Simulation summary

MgV2O4 (Pbcm)
functional: r2SCAN+U
maximum sphere-projected spin moment: 1.47 Bohr magnetons
min E(other magnetic orders) − min E(altermagnetic orders): -67 meV per magnetic atom
experiment: MgV2O4 (tetragonally distorted spinel, I-4m2): ordered moment = 0.47 μB (for V, neutron diffraction)

Mn3Fe (P2_1/m)
functional: r2SCAN meta-GGA
maximum sphere-projected spin moment: 3.48 Bohr magnetons

MnRhSe4 (P2/m)
functional: r2SCAN+rVV10
maximum sphere-projected spin moment: 3.25 Bohr magnetons

AgCdF4 (I4/mcm)
functional: r2SCAN meta-GGA
maximum sphere-projected spin moment: 0.58 Bohr magnetons
min E(other magnetic orders) − min E(altermagnetic orders): -5.2 meV per magnetic atom

La3Tc2O10 (C2/m)
functional: r2SCAN meta-GGA
maximum sphere-projected spin moment: 0.21 Bohr magnetons

VCoIr2 (P4/mmm)
functional: r2SCAN meta-GGA
maximum sphere-projected spin moment: 1.38 Bohr magnetons

RbLiMnBr4 (P2_1/m)
functional: r2SCAN+U+rVV10
maximum sphere-projected spin moment: 4.41 Bohr magnetons

CrTiNbO6 (P42nm)
functional: r2SCAN+U
maximum sphere-projected spin moment: 2.41 Bohr magnetons
min E(other magnetic orders) − min E(altermagnetic orders): -1.3 meV per magnetic atom

CeCuAl (P-62m)
functional: r2SCAN meta-GGA
maximum sphere-projected spin moment: 0.93 Bohr magnetons

Li3MnPtO6 (C2)
functional: r2SCAN meta-GGA
maximum sphere-projected spin moment: 2.45 Bohr magnetons

Li5Ni3Mn2O10 (P-1)
functional: r2SCAN+U
maximum sphere-projected spin moment: 2.61 Bohr magnetons

Na2CeSbS4 (P2/m)
functional: r2SCAN meta-GGA
maximum sphere-projected spin moment: 0.99 Bohr magnetons

Gd2MgO2Se2 (P4_2/nmc)
functional: r2SCAN meta-GGA
maximum sphere-projected spin moment: 6.85 Bohr magnetons
min E(other magnetic orders) − min E(altermagnetic orders): -4.8 meV per magnetic atom

Zr3MnAl3Ge2 (P-62m)
functional: r2SCAN meta-GGA
maximum sphere-projected spin moment: 1.85 Bohr magnetons

GdInPo2 (R-3m)
functional: r2SCAN+rVV10
maximum sphere-projected spin moment: 7.07 Bohr magnetons

BaLaCuCoO5 (P4mm)
functional: r2SCAN+U
maximum sphere-projected spin moment: 2.70 Bohr magnetons

CaZnNiF6 (P42nm)
functional: r2SCAN+U
maximum sphere-projected spin moment: 1.76 Bohr magnetons
min E(other magnetic orders) − min E(altermagnetic orders): -0.5 meV per magnetic atom

TlAgUSe3 (Cmcm)
functional: r2SCAN+rVV10
maximum sphere-projected spin moment: 2.01 Bohr magnetons
min E(other magnetic orders) − min E(altermagnetic orders): -24 meV per magnetic atom

Fr2MnCl4 (I4/mmm)
functional: r2SCAN+U+rVV10
maximum sphere-projected spin moment: 4.47 Bohr magnetons

Sc4MnAg3 (P4/mmm)
functional: r2SCAN meta-GGA
maximum sphere-projected spin moment: 3.93 Bohr magnetons

Eu(NO3)(OH)2 (P2_1)
functional: r2SCAN+rVV10
maximum sphere-projected spin moment: 5.96 Bohr magnetons
min E(other magnetic orders) − min E(altermagnetic orders): -0.3 meV per magnetic atom

FeAl2Se3S (P1)
functional: r2SCAN meta-GGA
maximum sphere-projected spin moment: 3.32 Bohr magnetons

Ag3CoF6 (P2_1/c)
functional: r2SCAN+U
maximum sphere-projected spin moment: 3.08 Bohr magnetons
mean spin-splitting energy over the uppermost 1 eV of the occupied bands: 0.011 eV
mean spin-splitting energy over the first 1 eV of the unoccupied bands: 0.010 eV
min E(other magnetic orders) − min E(altermagnetic orders): 0.4 meV per magnetic atom

Li4ScOsO6 (C2)
functional: r2SCAN meta-GGA
maximum sphere-projected spin moment: 1.38 Bohr magnetons